Computed values

- Al4GeP4Si3 (space group Cm): GGA-PBEsol (remark: doubtful) static permittivity 12.1
- NaSSeY (space group R3m): GGA-PBEsol static permittivity 13.7
- TiGeO4 (space group I-4m2), -2.4% biaxial strain in the (110) plane: GGA-PBEsol static permittivity 17.2
- Ge2HfO8Zr (space group I-4m2): r²SCAN static permittivity 14.1
- scheelite calcium tungstate: GGA-PBEsol static permittivity 11.5; vs experimental value: static permittivity = 10.7 (powder, microwave permittivity measurement)
- MgSc2Se2Te2 (space group P1): GGA-PBEsol static permittivity 9.5
- BaBiIO2 (space group I4mm), +6.75% shear, axes [100] and [001]: GGA-PBEsol static permittivity 22.2
- AlInSrTe4 (space group P4/nbm): GGA-PBEsol (remark: doubtful) static permittivity 13.4
- BiNa2Te4Y (space group P2/m), +2% biaxial (100) strain at constant perpendicular cell length: r²SCAN static permittivity 29.3
- YInV2O8 (space group I-4): r²SCAN+D3(BJ)-ATM static permittivity 17.6
- CrVO4-type indium vanadate: r²SCAN+D3(BJ)-ATM static permittivity 8.8
- sodium zinc arsenate (space group I-4), under uniaxial strain of -1% in the [100] direction: GGA-PBEsol static permittivity 6.8
- AsBaO6Sb (space group P312): DFT-LDA static permittivity 10.3
- AcClS (space group F-43m), biaxially strained by -1% in the (111) plane: r²SCAN static permittivity 11.7
- In2SSi (space group I-42d): r²SCAN (remark: doubtful) static permittivity 14.8
- AgCl6Cs2Rh (space group P-3m1): GGA-PBEsol static permittivity 6.9